DFT results

compound; space group; case; method; remark; result; measured
B3 aluminium phosphide; -; +1.5% equibiaxial strain in (001); PET-OMAD-S (machine-learned potential); -; lowest optical-branch frequency at the BZ center (negative for an imaginary mode) 422.0 1/cm; -
ordered In₀.₅Ga₀.₅N; Cm; -1.5% equibiaxial strain in (010); MACE-MPA-0 (machine-learned potential); -; average volume per atom 14 Å^3/atom; -
SnPbO₂; P4mm; -3% equibiaxial strain in (001); PBE+D3(BJ); -; lowest optical-branch frequency at the BZ center (negative for an imaginary mode) 100.1 1/cm; -
indium monoselenide (InSe); -; isolated sheet; PBEsol; -; ionisation energy 6.0 eV; -
Ge3Si3N8; R3; -2.4% biaxial strain in the (0001) plane; PBEsol; -; calculated direct band gap 3.246 eV; -
In₆P₅Sb; Cm; +1% uniaxial deformation along [100], cell otherwise fixed; PBEsol; -; calculated band gap 0.0 eV; In6P5Sb (alloy, F-43m): band gap 1.03 eV (film, 10 K, fit to optical absorption spectrum)
RuCoAl2; Fm-3m; -; r2SCAN; -; incompressibility 208 GPa; -
SnSi2O6; C2; +2.4% biaxial strain in the (010) plane, other dimensions held; PBE; -; "mean nearest-neighbor separation 1.679 angstrom; minimum first-shell coordination distance d_min of Si 1.642 angstrom; longest Si bond length in the first coordination shell 1.651 angstrom"; -
Ag₂PbGeO₄; P3̄m1; at 6 gigapascals; r2SCAN; -; average volume per atom 14 Å^3/atom; -
copper metasilicate (CuSiO₃); Pmn2₁; at 2 gigapascals; PBE; -; average volume per atom 13 Å^3/atom; CuSiO3 (R-3) at ambient pressure: volume 15.50 Å³/atom (diffraction)
TlSe-type InGaSe2; I4/mcm; +0.75% biaxial strain in the (110) plane; r2SCAN; -; average volume per atom 26 Å^3/atom; -
Ti6AlSiC4; P-6m2; -2.25% biaxial strain in the (0001) plane; MACE-MPA-0 (machine-learned potential); -; "strain energy 18.29 meV/atom; mean in-plane stress (negative in compression) -10.95 GPa"; -
Sr₃HfTi₂O₉; P4/mmm; -; MACE-MPA-0 (machine-learned potential); -; heat of formation -3.4 eV per atom; -
MoReSe₄; -; isolated sheet, uniaxially strained in-plane by +1.6%, normal to a shortest lattice vector, remaining dimensions unchanged; LDA; -; work function 4.7 eV; -
Au2ClBr; Amm2; -; PBE; doubtful: it relaxed to a cell whose proportions differ from the given one's by over 8%; average volume per atom 24 Å^3/atom; -
AuCu3-type ThSn₃; -; -; r2SCAN; -; "polycrystalline longitudinal sound velocity 3.536 km s⁻¹; polycrystalline transverse sound velocity 1.823 km s⁻¹; Debye temperature ΘD from the average sound velocity 203.3 K"; -
willemite-II silicon nitride; -; -; PET-OMAD-S (machine-learned potential); -; lowest optical-branch frequency at the BZ center (negative for an imaginary mode) 267.4 1/cm; -
Ti₂PtZn; P4/mmm; -; MACE-MPA-0 (machine-learned potential); -; lowest optical-branch frequency at the BZ center (negative for an imaginary mode) 100.0 1/cm; -
Ni2SiGe; Pmc21; -; SevenNet-0 (machine-learned potential); -; lowest optical-branch frequency at the BZ center (negative for an imaginary mode) 89.62 1/cm; -
MnFePtNi; Pmmm; +2.4% equibiaxial strain in (010); SevenNet-l3i5 (machine-learned potential); -; "strain energy 8.533 meV/atom; mean in-plane stress (negative in compression) 4.276 GPa"; -
BaCaTi₂O₆; Amm2; -; PBEsol; -; heat of formation -3.2 eV per atom; -
CoPtNi₂Si₄; Pm; uniaxial strain ε = +2% along [001]; WC; -; DOS within ~0.2 eV of EF 0.285 states/eV per atom; -
BaPbSn₂O₆; Cm; -; PBEsol; doubtful: it relaxed to a cell whose proportions differ from the given one's by over 8%; me* 0.24 m_0; -
B2 ScAl; Pm-3m; -; r2SCAN; -; average volume per atom 19 Å^3/atom; -
ordered Sn₀.₇₅Ge₀.₂₅Se₂; C2/m; -; PBE+D3(BJ); -; "crystal density 5.947 g/cm³; mean nearest-neighbor separation 2.649 angstrom"; -
lead sulphide (PbS); -; isolated sheet; LDA; -; ionisation energy 4.6 eV; -
Sr₃Fe₂VO₈; P1; -; PBE+U; -; calculated E_CBM − E_VBM over the mesh k-points only (may exceed the true Eg, taken as 0 if below 0.1 eV) 1.11 eV; -
WMoO6; P21/m; -2.4% uniaxial strain along [010], other dimensions held; rev-vdW-DF2; -; "direction-averaged hole mass mh (harmonic mean) 1.716 m_0; strain energy 7.209 meV/atom; σ_uniaxial (tensile > 0) -7.082 GPa"; -
LiAgIn₂Se₄; I4̄; -; PBEsol; -; heat of formation -0.6 eV per atom; -
RuPt; R-3m; +0.5% biaxial strain in the (0001) plane; PBEsol; without LO-TO splitting; maximum zone-center phonon frequency (no LO-TO splitting) 217 1/cm; -
Li₂PNbS₆; R3; uniaxial strain ε = +1% along [11̄00]; PET-MAD-S 1.6+D3(BJ) (machine-learned potential); -; average volume per atom 21 Å^3/atom; -
Sn₈SiC; Imm2; -; r2SCAN+rVV10; -; heat of formation 0.4 eV per atom; -